Crystal & Space group & Case & lab value & Method & Remark & Result \\
\hline
Nb$_{2}$Ta & - & (001)-oriented film, ≈10-Å-thick layer & - & GGA-PBEsol & - & work function 3.7 eV \\
tetragonal BrTe$_{2}$Tl$_{5}$ & I4/mcm, no. 140 & Cl$_\text{Br}$ center, 1 of 4 replaced & - & GGA-PBEsol & - & substitution energy -0.1 eV \\
FePt2Au & R-3m & - & - & PBEsol+DMFT & - & largest screened d-shell local moment in the paramagnetic phase 2.753 μB; max. d-shell μ$_{inst}$ 2.916 μB \\
orthorhombic Si$_{6}$TaTi$_{2}$ (001) & C222, no. 21 & film 13.1 angstroms in thickness & - & optB86b-vdW & doubtful: it includes the strain energy of another functional's geometry & surface energy γ 2.3 J/m2 \\
hexagonal Al$_{3}$CoSc$_{3}$Sn$_{2}$ & P$\bar{6}$2m, no. 189 & - & - & r²SCAN & - & cell parameter a 6.961 Å; unit-cell parameter c 4.065 Å; mass density 4.985 g cm⁻³; average distance from each atom to its closest neighbor 2.631 Å; shortest interatomic distance 2.548 Å \\
Ag4Al7 & C2/m & (100) surface, 9.1 Å film & - & GGA-PBEsol & - & surface energy γ 1.0 J/m2 \\
tetragonal Co$_{4}$PdSc$_{5}$ (110) & P4/mmm, no. 123 & film 4.3 angstroms in thickness & - & MACE-MPA-0 (machine-learned potential) & - & surface energy γ 1.3 J/m2 \\
RaMnSbF & P4/nmm & - & - & r²SCAN & not the ground state; doubtful & ΔH$_{f}$ -2.0 eV atom⁻¹ \\
hexagonal Au$_{5}$Cu & P$\bar{6}$2m, no. 189 & V$_\text{Au}^{0}$ center (next to 10 Au and 2 Cu), 36-atom host supercell, Cu-rich regime & - & MACE-MPA-0 (machine-learned potential) & - & defect formation enthalpy ΔH$_{f}$ 0.5 eV \\
triclinic ordered TaTe$_{4}$I$_{0.5}$Cl$_{0.5}$ & P1, no. 1 & - & - & r2SCANh & - & computed band gap E$_{g}$ 0.7 eV \\
CsIO$_{3}$ & Pmn2$_{1}$ & titanium-on-iodine substitution, 1 out of 6 & undoped CsIO3 (R3m): band gap = 4.2 eV (powder) & HISS & - & computed largest energy gap near the Fermi level 3.930 eV; computed energy of the lowest unoccupied state relative to the highest occupied state 3.930 eV; net spin magnetization integrated over the cell 1 μB; largest atomic spin magnetic moment 0.817 μB \\
tetragonal CuPd$_{2}$Sn & P4/mmm, no. 123 & V$_\text{Pd}^{0}$ center (next to 4 Cu, 4 Pd and 4 Sn), 32-atom host supercell & - & r²SCAN & - & average outward relaxation of the first-neighbor shell around the defect -0.043 Å; maximum change in position of a host atom 0.077 Å \\
trigonal MgS$_{3}$Y$_{2}$ & P$\bar{3}$m1, no. 164 & V$_\text{S}^{0}$ center (next to 6 Y), 24-atom host supercell & - & HSE12s & - & near-Fermi-level density of states (DOS, window half-width ≈ 0.4 eV) 0.298 states/eV per atom \\
orthorhombic CuPbSm & Cmc2$_{1}$, no. 36 & - & - & r²SCAN & - & near-Fermi-level density of states (DOS, window half-width ≈ 0.4 eV) 1.081 states/eV per atom; spin polarisation of the electronic states near the Fermi level 51.53 %; largest atomic spin magnetic moment 5.259 μB \\
tetragonal Ga$_{2}$In$_{6}$Sr & P4/mmm, no. 123 & - & - & r²SCAN & - & cell parameter a 4.566 Å; unit-cell parameter c 11.04 Å \\
Pt$_{3}$Se$_{4}$Te$_{2}$ & - & isolated sheet & - & MS2 & doubtful & electron affinity 4.0 eV \\